How well do first-principles methods describe TiTe (P63/mmc)?

### Volume
| source | value | notes |
|---|---|---|
| experiment | 20.34 Å³/atom | diffraction |
| r²SCAN | 23.18 Å³/atom | calculated |
| r2SCAN+rVV10 | 22.68 Å³/atom | calculated |